MgDy4Ni (F-43m): theory against experiment

Lattice constant a. Calculations give 13.58 Å with GGA-PBE. In the lab it is 13.551 Å (X-ray diffraction).